{"compound": "red bronze KMo₃O₉", "method": "PBE+D3", "ΔEf [eV per atom]": -2.00}
{"compound": "cubic Yb", "space_group": "Fm3̄m", "method": "r2SCAN", "energy required to separate the solid into free neutral atoms [eV per atom]": 2.07, "measured": "Yb (phase not stated): cohesive energy 36.5 kcal/mol, or 1.58 eV per atom (heat of vaporization at 0 K)"}
{"compound": "CsCl-type LuPd", "space_group": "Pm3̄m", "method": "r2SCAN", "cell parameter a [Å]": 3.423, "measured": "a = 3.422 Å (diffraction)"}
{"compound": "rock-salt MgS", "space_group": "Fm-3m", "method": "r2SCAN", "bulk modulus B0 [GPa]": 81, "measured": "bulk modulus 78.9 GPa"}